Crystal	Symmetry	System	experiment	Functional	Remark	Result
GaGe3In4Zn4	P1, no. 1	-	-	r2SCAN meta-GGA	-	mean atomic volume 20.0 A^3/atom
F6MgPb (11-20) surface	R-3, no. 148	d_slab = 5.3 Å	-	HSE12	-	electron affinity χ 6.15 eV
Ca4Sr3Zn	P4/mmm, no. 123	neutral Ca antisite on the Sr site (Ca_Sr) (site 2 of 2), simulation box of 32 atoms	-	r2SCAN+D3(BJ)-ATM	-	density of states within about 0.4 eV of the Fermi energy 1.085 states/eV per atom
AlN6Sc3Y2	Pm, no. 6	S at the N position (S_N) (site 1 of 6), 1-in-12 replacement	-	r2SCAN meta-GGA	-	unit-cell parameter a 5.641 Å; b-axis length 3.362 Å; lattice parameter c 8.027 Å; average distance from the impurity site to the 6 nearest atoms 2.475 Å; relative change in volume per atom 5.963 %
C2SV4Zn (11-20) surface	P-6m2, no. 187	d_slab = 7.5 Å	-	N12	doubtful: it includes the strain energy of another functional's geometry	surface energy 2.49 J/m²
Ca5Ag2Al	Fmmm	neutral Ag-on-Al antisite, 32-atom cell, from the pure elements	-	GGA-PBEsol	-	formation energy -0.14 eV
MnPt2Ta (100) surface	I4/mmm, no. 139	d_slab = 5.8 Å	-	DFT-LDA	-	magnetic moment per atom 0.82 μB/atom
As2Ca (010) surface	Pnma, no. 62	d_slab = 3.8 Å	-	GGA-PBEsol	-	electron affinity χ 3.76 eV
IrLiO6Pb2	R3, no. 146	-	-	OFR2	-	density of states within about 0.4 eV of the Fermi energy 0.375 states/eV per atom
TiW4 (110) surface	I4/m, no. 87	d_slab = 5.0 Å	-	r2SCAN meta-GGA	-	surface energy 4.00 J/m²
Co3Si	Pmmn, no. 59	-	-	PBEsol+DMFT	-	largest screened d-shell local moment in the paramagnetic phase 0.441 Bohr magnetons; largest instantaneous d-electron local moment 1.469 Bohr magnetons; mass enhancement m*/m 1.723
ordered SrMg0.5Zn0.5 (11-20) surface	R3m, no. 160	d_slab = 7.1 Å	-	HSE06 hybrid DFT	doubtful: it includes the strain energy of another functional's geometry	surface energy 0.49 J/m²
AsTiZr	I4/mmm, no. 139	-	a = 3.793, c = 14.802 Å (La2Sb type)	r2SCAN meta-GGA	-	unit-cell parameter a 3.778 Å; lattice parameter c 14.88 Å; calculated density 6.695 g/cc; average distance from each atom to its closest neighbor 2.713 Å; separation of the closest pair of atoms 2.671 Å
Fe4MgTi	F-43m, no. 216	Zr at the Ti position (Zr_Ti), 1-in-4 replacement	-	GGA-PBEsol	doubtful	density of states within about 0.4 eV of the Fermi energy 0.817 states/eV per atom; spin polarisation in the vicinity of the Fermi level 5.60 %; M_tot per cell 21.1 Bohr magnetons; largest on-site spin moment 1.567 Bohr magnetons
Al2Sc2Zn (100) surface	P4/mbm, no. 127	d_slab = 6.5 Å	-	HSE06 hybrid DFT	doubtful: it includes the strain energy of another functional's geometry	surface energy 1.56 J/m²
BaRh2Sb	R-3m, no. 166	-	-	r2SCAN+rVV10	-	computed band gap 0.00 eV
As3CoMn3Ru2 (010) surface	Amm2, no. 38	d_slab = 11.0 Å	-	r2SCAN meta-GGA	-	magnetic moment per atom 1.51 μB/atom
Co4PdSc5 (110) surface	P4/mmm, no. 123	d_slab = 8.7 Å	-	EV93	-	work function 3.40 eV
TiAuZn2	Fm-3m	(110) surface, 8.7 Å film	-	SG4	doubtful: it includes the strain energy of another functional's geometry	surface energy 1.42 J/m²
MgB4	Pnma	-	-	MVS	-	computed largest energy gap near the Fermi level 0.514 eV; computed ε(lowest unoccupied) − ε(highest occupied) 0.514 eV
rutile-type silicon dioxide	-	H at the O position (H_O), 6.25% H substitution	undoped SiO2 (P42/mnm): optical gap = 8.75 eV (single crystal, 290 K, optical absorption threshold)	DD-RSH-CAM	-	computed largest energy gap near the Fermi level 5.448 eV; computed ε(lowest unoccupied) − ε(highest occupied) 2.937 eV; M_tot per cell 1 Bohr magnetons; largest on-site spin moment 0.216 Bohr magnetons
Ba3Ga4Si2	C2/m, no. 12	-	-	r2SCAN+D3(BJ)	doubtful: it includes the strain energy of another functional's geometry	formation energy -0.59 eV per atom
AsLu12PS8	Amm2, no. 38	-	-	SOGGA	doubtful: it includes the strain energy of another functional's geometry	formation energy -1.67 eV per atom
ordered Sr2.5Ca0.5Sn5	Amm2, no. 38	-	-	LAK	-	density of states within about 0.4 eV of the Fermi energy 0.371 states/eV per atom
ordered Cd0.5Zn0.5O	Pna21, no. 33	Ga at the Cd position (Ga_Cd), 1-in-8 replacement	-	HSE06 hybrid DFT	-	computed largest energy gap near the Fermi level 1.481 eV; computed ε(lowest unoccupied) − ε(highest occupied) 0.000 eV
HfN5Ti2Zr2	Immm, no. 71	-	-	HSE06 hybrid DFT	-	density of states within about 0.4 eV of the Fermi energy 0.331 states/eV per atom
Au6Cu7	R-3m, no. 166	-	-	OFR2	-	density of states within about 0.4 eV of the Fermi energy 0.312 states/eV per atom
ClI2Zr	Amm2, no. 38	neutral I-site vacancy (V_I) (site 3 of 3), 32-atom cell, μi = μi(pure element)	-	r2SCAN+D3(BJ)-ATM+SOC	doubtful: it includes the strain energy of another functional's geometry	formation energy 3.56 eV
H6HfK2 (10-10) surface	P-62m, no. 189	d_slab = 16.3 Å	-	TASK	-	ionization potential 3.77 eV
As2B4PSb	R3m, no. 160	-	-	MVS	-	computed Eg^dir 2.045 eV
Mg2NiO3 (11-20) surface	P-3m1, no. 164	d_slab = 4.5 Å	-	r2SCAN+rVV10	-	ionization potential 3.25 eV
CdPb2Te3 (001) surface	Immm, no. 71	d_slab = 19.9 Å	-	SCAN+rVV10	-	computed band gap 0.23 eV